Simulation summary

Crystal & Symmetry & Case & measured & Functional & Remark & Result \\
\hline
ordered Ti$_{3}$Te$_{0.5}$Se$_{1.5}$ & Amm2 & - & - & r²SCAN+rVV10 & - & density of states within about 0.2 eV of the Fermi energy 0.450 states/eV per atom \\
AlGa3PAs2Sb & P1 & - & - & HSE06 & - & mean interatomic distance between aluminum and its 4 nearest neighbouring atoms 2.488 Å \\
Br1 Cl1 H1 Na1 & Cm & - & - & AM05 & - & lowest zone-center optical phonon frequency (negative if imaginary) 64.82 cm^-1; average electronic part of the relative permittivity 2.449; long-wavelength index of refraction (isotropic average) 1.565 \\
Au1 Hf1 Ti1 & P4/nmm & - & - & r2SCAN & - & V/N 18.6 Å3/atom \\
Al4 Cu1 Pt1 Y2 & Amm2 & - & - & PET-MAD-S 1.6 (machine-learned potential) & - & incompressibility 87 GPa \\
L21 NbRu$_{2}$Ga & - & - & - & r²SCAN+SOC & - & V/N 14.6 Å3/atom \\
Au1 Sn2 & R$\bar{3}$m & - & - & PBEsol & - & lowest zone-center optical phonon frequency (negative if imaginary) 98.98 cm^-1 \\
Tl$_{2}$HfBr$_{6}$ (thallium hafnium bromide) & C2/m & - & - & HSE06 & - & calculated min. direct gap 4.187 eV \\
Lu1 N1 O1 Zn1 & P4/mmm & - & - & PET-OMat-S (machine-learned potential) & - & V/N 12.1 Å3/atom \\
C3 O1 V4 & Cmmm & - & - & r²SCAN+rVV10 & - & heat of formation -1.00 eV per atom \\
D019 Mn$_{3}$Ge & - & - & Mn3Ge (D0_22, I4/mmm): saturation moment per atom 0.23 μB (298 K, composition Mn3.4Ge) & OFR2 & - & magnetic moment per atom 2.38 μ_B/atom \\
Co2 Ga1 Ge1 & Fm$\bar{3}$m & +3% equibiaxial strain in (001) & - & MACE-MPA-0 (machine-learned potential) & - & ΔE vs. the undeformed cell 11.21 meV per atom; average in-plane stress (tensile positive) 5.228 GPa \\
YB$_{2}$ (yttrium diboride) & I4/mmm & - & - & HSE06 & - & heat of formation 0.41 eV per atom \\
InAs (indium arsenide) & Pa$\bar{3}$ & - & InAs (F-43m): volume 27.79 Å³/atom (diffraction) & PBEsol+D3(BJ) & - & V/N 24.6 Å3/atom \\
Al1 As3 Ga2 & P$\bar{3}$m1 & lattice fixed to that of In$_{2}$AlAs$_{3}$ & - & WC & - & density of states within about 0.2 eV of the Fermi energy 0.590 states/eV per atom \\
ordered Na$_{0.5}$K$_{0.5}$H & R3m & - & - & MACE-MPA-0+D3(BJ) (machine-learned potential) & - & V/N 17.3 Å3/atom \\
F1 Ru1 S1 & P3m1 & - & - & PBEsol+DMFT & - & calculated band gap 0.00 eV \\
Y2CuZnAs2O2 & P-4m2 & +2.4% biaxial strain in the (110) plane, other dimensions held & - & HSE06 & - & calculated band gap 0.00 eV \\
Al2 Hf1 Zn1 & I4/mmm & - & - & PBEsol & - & V/N 16.9 Å3/atom \\
ordered Ga$_{0.25}$Al$_{0.75}$P$_{0.75}$Sb$_{0.25}$ & Cm & - & - & HSE06 & without LO-TO splitting & highest phonon wavenumber at q = 0 (without LO–TO splitting) 428 cm^-1 \\
ordered AlP$_{0.75}$Sb$_{0.25}$ & Amm2 & - & - & r2SCAN & without LO-TO splitting & highest phonon wavenumber at q = 0 (without LO–TO splitting) 431 cm^-1 \\
C2 Ga1 Si1 Ti4 & P$\bar{6}$m2 & - & - & HSE06 & - & density of states within about 0.2 eV of the Fermi energy 0.275 states/eV per atom \\
S2 Se2 Te1 Ti1 & P$\bar{1}$ & +3.6% biaxial (100) strain at constant perpendicular cell length & - & rVV10 & - & ΔE vs. the undeformed cell 16.18 meV per atom; average in-plane stress (tensile positive) 2.690 GPa \\
Sr5Se2S2Te & Cm & - & - & PBEsol & - & directional harmonic mean hole mass ⟨1/m$_{h}$*⟩⁻¹ 0.437 m₀; maximum phonon frequency at Γ (simulation cell) 215.3 cm^-1; mixing energy relative to Sr$_{5}$Se$_{4}$Te and Sr$_{5}$S$_{4}$Te in the I4/m structure 4.108 meV per atom \\